{"formula": "SnSi2O6", "sg": "C222", "case": "-2.4% biaxial strain in the (001) plane", "xc": "r2SCAN meta-GGA", "lattice constant a [Å]": 5.064, "lattice constant b [Å]": 9.325, "lattice constant c [Å]": 6.053, "density [g/cm³]": 3.147, "mean distance to the nearest neighbour [Å]": 1.641, "shortest distance from O to its first shell of neighbours [Å]": 1.600}
{"formula": "orthorhombic Ni4PtCo2", "sg": "Imm2", "xc": "DFT (PBEsol)", "lattice constant a [Å]": 2.540, "lattice constant b [Å]": 3.497, "lattice constant c [Å]": 17.63, "density [g/cm³]": 11.62, "mean distance to the nearest neighbour [Å]": 2.428}
{"formula": "Li4SnSiS6", "sg": "P1", "xc": "HSE06 hybrid DFT", "lattice constant a [Å]": 6.485, "lattice constant b [Å]": 6.679, "lattice constant c [Å]": 6.835, "density [g/cm³]": 2.444, "mean distance to the nearest neighbour [Å]": 2.260, "shortest distance from S to its first shell of neighbours [Å]": 2.075}
{"formula": "monoclinic Pb3GeO8", "sg": "P2", "case": "-1.5% (001) biaxial strain", "xc": "r2SCAN meta-GGA", "lattice constant a [Å]": 4.787, "lattice constant b [Å]": 5.759, "lattice constant c [Å]": 5.386, "density [g/cm³]": 9.204, "mean distance to the nearest neighbour [Å]": 1.993, "shortest distance from O to its first shell of neighbours [Å]": 1.872}
{"formula": "tetragonal C4H12Cl2CoN20", "sg": "P4nc", "case": "4 GPa", "xc": "r2SCAN meta-GGA", "lattice constant a [Å]": 9.136, "lattice constant c [Å]": 8.257, "density [g/cm³]": 2.265, "mean distance to the nearest neighbour [Å]": 1.222, "shortest distance from H to its first shell of neighbours [Å]": 1.009, "longest distance from H to its first shell of neighbours [Å]": 1.020, "measured": "C4H12Cl2CoN20 (P4nc) at ambient pressure: a = 9.739, c = 8.414 Å (153 K, diffraction)"}
{"formula": "PtZrSe3Te", "sg": "Pm", "case": "-1.5% uniaxial strain along [001]", "xc": "r2SCAN+rVV10", "lattice constant a [Å]": 6.194, "lattice constant b [Å]": 3.805, "lattice constant c [Å]": 6.178, "density [g/cm³]": 7.424, "mean distance to the nearest neighbour [Å]": 2.585, "shortest distance from Pt to its first shell of neighbours [Å]": 2.533}
{"formula": "cubic NbTaCaBaO6", "sg": "F-43m", "xc": "r2SCAN meta-GGA", "lattice constant a [Å]": 8.100, "density [g/cm³]": 6.841, "mean distance to the nearest neighbour [Å]": 2.183, "shortest distance from Ca to its first shell of neighbours [Å]": 2.864, "longest distance from Ca to its first shell of neighbours [Å]": 2.864}
{"formula": "rhombohedral Hg2Pb3S4Te", "sg": "R3m", "case": "6 GPa", "xc": "r2SCAN meta-GGA", "lattice constant a [Å]": 4.077, "lattice constant c [Å]": 49.39, "density [g/cm³]": 8.959, "mean distance to the nearest neighbour [Å]": 2.841, "shortest distance from Hg to its first shell of neighbours [Å]": 2.752, "longest distance from Hg to its first shell of neighbours [Å]": 2.946}